Within r2SCAN, VCoNi₂ (Cmcm, #63) is found to have a volume of 10.9 Å^3/atom.
Within r2SCAN+rVV10, CuMnSeI (P4/nmm, #129) is found to have a volume of 24.8 Å^3/atom.
Within r2SCAN+U, CrAsO₄ (I4₁md, #109) is found to have a volume of 9.6 Å^3/atom.
MgMoO₄ (P3₁21, #152) was studied in r2SCAN+U, where its volume equals 19.8 Å^3/atom. Experiment gives MgMoO4 (C2/m) a volume of 13.23 Å³/atom (293 K, diffraction).
Ca₅Ni₁₃Ga₂ (P3̄m1, #164) was studied in r2SCAN+rVV10, where its volume equals 16.8 Å^3/atom.
Within HSEsol, LiBaBSe₃ (P2₁2₁2₁, #19) is found to have a volume of 23.5 Å^3/atom.
Within r2SCAN, Ag3VO4 (C2/c) is found to have a volume of 14.4 Å^3/atom. In experiments on Ag3VO4 (C2/c), the volume is 14.58 Å³/atom (100 K, diffraction).
Within r2SCAN+rVV10, CsLuZn₃Se₅ (R3m, #160) is found to have a volume of 25.7 Å^3/atom.
RbScSnO4 (Pmn21) was studied in r2SCAN+rVV10, where its volume equals 16.5 Å^3/atom.
SrMoO₄ (I222, #23) was studied in r2SCAN, where its volume equals 15.0 Å^3/atom. In experiments on SrMoO4 (I41/a), the volume is 14.71 Å³/atom (diffraction).
CuO (P4₂/mmc, #131) was studied in PBE, where its volume equals 11.2 Å^3/atom. In experiments on CuO (C2/c), the volume is 10.13 Å³/atom (diffraction).
Within r2SCAN, Ba₂Zn₂Pt₂F₃ (P4/nmm, #129) is found to have a volume of 19.2 Å^3/atom.
Within r2SCAN+rVV10, RbBeB₃O₆ (P6̄, #174) is found to have a volume of 12.5 Å^3/atom.
BaGe (Cmcm) was studied in PBE, where its volume equals 33.5 Å^3/atom. Experiment gives BaGe (Cmcm) a volume of 32.45 Å³/atom (diffraction).
Within PBE, Ce₂CuAs₄ (I4̄m2, #119) is found to have a volume of 21.5 Å^3/atom.
Li₃Al₂(PO₄)₃ (P1, #1) was studied in r2SCAN, where its volume equals 12.2 Å^3/atom.